{"formula": "NiAs-type vanadium phosphide", "case": "face: (0 0 1)", "xc": "PBEsol", "share of the equilibrium shape on {001} [%]": 1}
{"formula": "Pd3Bi2P", "sg": "Cmc2_1, orthorhombic", "xc": "r2SCAN", "density [g/cm³]": 10.74, "energy above competing phases [meV/atom]": 43, "cohesive energy [eV/atom]": 3.70, "states at Fermi level [per eV per atom]": 0.37}
{"formula": "Li2GeTeO6", "sg": "R3, rhombohedral", "xc": "r2SCAN", "volume [Å³ per atom]": 10.4}
{"formula": "Pd5Cd3", "sg": "Cmmm, orthorhombic", "xc": "r2SCAN", "bulk modulus [GPa]": 138}
{"formula": "TiNbTc2", "sg": "Fm-3m, cubic", "case": "(210) surface plane", "xc": "r2SCAN", "work function [eV]": 3.98}
{"formula": "CaThV2O8", "sg": "I-4m2, tetragonal", "xc": "r2SCAN", "magnetic moment [μB per atom]": 0.00}
{"formula": "Cr3Si-type Mo3Os", "xc": "PBEsol", "magnetic moment [μB per atom]": 0.00}
{"formula": "PdSnS", "sg": "P2_13, cubic", "xc": "r²SCAN+rVV10", "shear modulus [GPa]": 51, "Young's modulus [GPa]": 133}
{"formula": "Zn3CrN4", "sg": "Pmn2_1, orthorhombic", "xc": "r2SCAN", "volume [Å³ per atom]": 11.3}
{"formula": "ScGa7Al8As8P8", "sg": "P1, triclinic", "xc": "r²SCANh", "calculated band gap with spin-orbit coupling [eV]": 2.18, "density [g/cm³]": 3.79, "energy above competing phases [meV/atom]": 75}
{"formula": "SrMg2 Laves phase", "expt.": "volume = 31.40 Å³/atom (diffraction)", "xc": "r2SCAN", "volume [Å³ per atom]": 31.4}
{"formula": "MnAl5", "sg": "P-62m", "case": "(11-20) surface, slab: large", "xc": "r2SCAN", "adsorption energy of F by r2SCAN [eV]": -1.748}
{"formula": "AgCdGaTe3", "sg": "C222", "xc": "r²SCAN+rVV10", "shear modulus [GPa]": 15, "Young's modulus [GPa]": 42}
{"formula": "Zr5TiN6", "sg": "C2/m, monoclinic", "case": "isolated Y solute atom", "xc": "r2SCAN", "heat of solution of Y [eV]": -3.01, "heat of solution of Y at saturation [eV]": -0.04, "change of volume by one atom of Y [Å³]": 8.8}
{"formula": "Ba3Ir(CN)3", "sg": "P6_3/m, hexagonal", "xc": "the study of doping limits (r²SCAN+rVV10, against HSE06's band edges)", "p-type doping limit above the valence-band top [eV]": -0.07}
{"formula": "Ti2W2C3", "sg": "C2/m, monoclinic", "xc": "r2SCAN", "density [g/cm³]": 10.54, "energy above competing phases [meV/atom]": 57, "cohesive energy [eV/atom]": 7.46, "states at Fermi level [per eV per atom]": 0.32}